First-principles data

SbAlNP [No. 160], in the GaAlNP lattice | PET-MAD-S 1.6 (machine-learned potential) (remark: without LO-TO splitting) | ω_max(Γ) 674 cm⁻¹
AgCl [P63mc] | PBEsol (remark: without LO-TO splitting) | ω_max(Γ) 210 cm⁻¹; vs experiment: AgCl (Fm-3m): highest zone-centre phonon = 105 cm⁻¹ (290 K, far-infrared reflection)